{"formula": "β-NNbO", "xc": "r2SCANh", "calculated least direct gap [eV]": 2.82, "density [g/cm³]": 6.40, "energy above competing phases [meV/atom]": -69, "experiment": "NNbO (P21/c): band gap 2.1 eV (film)"}
{"formula": "CsF7W", "sg": "R3", "xc": "HSE06 hybrid DFT", "calculated least direct gap [eV]": 6.45}
{"formula": "Br6Mg2Tl", "sg": "P-1", "xc": "HSE06 hybrid DFT", "calculated least direct gap [eV]": 2.31}
{"formula": "N3Na3W", "sg": "Pc", "xc": "HSE06 hybrid DFT", "calculated least direct gap [eV]": 2.89}
{"formula": "PtSe", "sg": "P4_2/mmc", "xc": "HSE06 hybrid DFT", "calculated least direct gap [eV]": 1.28}
{"formula": "NaPSe4Zn", "sg": "I-4", "xc": "HSE06 hybrid DFT", "calculated least direct gap [eV]": 3.11}
{"formula": "CsNa2Bi", "sg": "Fm-3m", "xc": "HSE06 hybrid DFT", "calculated least direct gap [eV]": 0.65}
{"formula": "AuPH", "sg": "C2/c", "xc": "HSE06 hybrid DFT", "calculated least direct gap [eV]": 4.11}